First-principles data

## ε-bismuth sesquioxide (Pccn, no. 56)
MACE-MPA-0 (machine-learned potential) results
remark: doubtful: it relaxed to a cell whose proportions differ from the given one's by over 8%
volume per atom: 20.7 Å3/atom
expt.: volume 17.62 Å³/atom (293 K, diffraction)

## In2GaNSb2 (P3m1, no. 156), -1.5% equibiaxial strain in (11-20)
r²SCAN+SOC results
volume per atom: 25.6 Å3/atom

## CoPSe (P213)
optPBE-vdW results
volume per atom: 15.0 Å3/atom

## double perovskite strontium aluminum niobate
PET-OMat-S (machine-learned potential) results
volume per atom: 12.2 Å3/atom

## In3GaSe2S2 (R3m, no. 160), 6 GPa
LDA results
volume per atom: 22.6 Å3/atom

## Na2Hf2O5 (C2/m), +0.75% uniaxial strain along [100]
SOGGA results
volume per atom: 16.3 Å3/atom

## Nb4Pt (R-3m)
HSE06 results
volume per atom: 17.1 Å3/atom

## Na3ZnF6 (C2/m)
vdW-DF-C09 results
volume per atom: 12.9 Å3/atom

## lithium aluminum diselenide (I-42d, no. 122)
r²SCAN+D3(BJ)-ATM results
volume per atom: 22.8 Å3/atom

## Ba2AlTaO6 (Fm-3m), at 15 GPa
r2SCAN results
volume per atom: 11.8 Å3/atom

## GaAlPSb (Pmc2_1, no. 26)
PET-OMAD-S (machine-learned potential) results
volume per atom: 24.2 Å3/atom

## NaAlSe2 (C2/c, no. 15), +1.6% equibiaxial strain in (001)
r²SCAN-L results
volume per atom: 25.1 Å3/atom

## MgCdPd3Si (R3m, no. 160), +0.8% [1-100] uniaxial strain
HSE06 results
volume per atom: 16.3 Å3/atom

## dimagnesium tricarbide (C2/m, no. 12)
r²SCAN+rVV10 results
volume per atom: 10.7 Å3/atom

## LuInS2 (P6_3/mmc, no. 194)
HSE06 results
volume per atom: 24.8 Å3/atom

## Ga3Bi3Te4Se2 (P-1, no. 2)
Hartree-Fock results
volume per atom: 39.7 Å3/atom

## ordered Ba0.5Ca0.5 (P-3m1, no. 164)
LDA results
volume per atom: 45.4 Å3/atom

## Ta2NbWO6 (R3)
PBEsol results
volume per atom: 11.1 Å3/atom

## GeS (Cmcm)
vdW-DF-C09 results
volume per atom: 23.4 Å3/atom
expt.: GeS (Pnma): volume 20.48 Å³/atom (diffraction)

## silicon ditelluride (Ibam, no. 72), +0.75% equibiaxial strain in (001)
HSE06+D3(BJ) results
volume per atom: 31.5 Å3/atom

## antiperovskite Gd3AlC, -1.2% equibiaxial strain in (001)
HSEsol results
volume per atom: 23.3 Å3/atom

## La4Pt (P2/m, no. 10)
PET-OMat-S (machine-learned potential) results
volume per atom: 35.7 Å3/atom

## ZrSSe (P3m1, no. 156)
HSE06+D3 results
volume per atom: 24.6 Å3/atom

## AsNbO4 (I4_1/a, no. 88)
SevenNet-0 (machine-learned potential) results
volume per atom: 12.2 Å3/atom